- C2 In2 Ta1 Ti3 (P3m1): LDA volume 14 Å³/atom
- Ge1 Nb1 Ti1 (Ima2): r2SCAN+D3(BJ) volume 16 Å³/atom
- Be1 Li2 Se4 Sn1 (I-4): PBEsol volume 23 Å³/atom
- Al1 In1 Mg1 Se4 (I-4): PBEsol volume 27 Å³/atom
- Sc2Au3Ag (P4mm): SCAN+rVV10 volume 18 Å³/atom
- Ca1 Mg7 O8 (P3m1): r2SCAN0+SOC volume 12 Å³/atom
- La2 Lu1 N1 Sn1 (P4/mmm): PET-OMAD-S (machine-learned potential) volume 24 Å³/atom
- As4 Nb1 O4 Ta3 (P1): optPBE-vdW volume 16 Å³/atom
- Rh1 Ru7 (P-6m2): r2SCAN+SOC volume 14 Å³/atom
- CaCd2Zn2Te5 (R3m): PET-OMat-S (machine-learned potential) volume 35 Å³/atom
- Cl2 H1 La1 (R3m): r2SCAN+D3(BJ) volume 23 Å³/atom
- Zr2GaP (Cmcm): r2SCAN volume 19 Å³/atom
- La1 Ni2 P2 (I4/mmm), under 2.5 GPa pressure: optB88-vdW volume 16 Å³/atom; vs expt.: La1 Ni2 P2 (I4/mmm) at ambient pressure: volume 15.47 Å³/atom (diffraction)
- N4 Nb4 O3 S1 (P1): PBEsol volume 11 Å³/atom
- HfScIn (P4/nmm): r2SCAN+SOC volume 24 Å³/atom
- Al1 Cu3 Sr2 (Cm): HSE06 (remark: doubtful: this method may have relaxed the cell to another structure than the given one) volume 23 Å³/atom
- rhombohedral BTO (R3m), (10-10) in-plane biaxial strain of +2%: PBEsol volume 13 Å³/atom; vs expt.: unstrained BaTiO3 (R3m): volume 12.83 Å³/atom (diffraction)
- Co1 Ge4 Pd1 (R-3m), (0001) in-plane biaxial strain of -1%: PBEsol volume 16 Å³/atom
- LiSr2NS (P4/mmm): SevenNet-l3i5 (machine-learned potential) volume 21 Å³/atom
- Pd1 Pt1 Se4 (C2/m), (100) in-plane biaxial strain of -0.75%: rVV10 volume 21 Å³/atom
- Br1 H1 I1 Y1 (P63mc): SCAN+rVV10 volume 24 Å³/atom
- scandia (R-3): rigid-ion Morse (force field) volume 12 Å³/atom; vs expt.: Sc2O3 (Ia-3): volume 11.92 Å³/atom (diffraction)
- GaAlB3N5 (R3m), at 10 GPa: PET-OMAD-S (machine-learned potential) volume 8 Å³/atom
- CrB-type scandium monosilicide: HSE06 volume 18 Å³/atom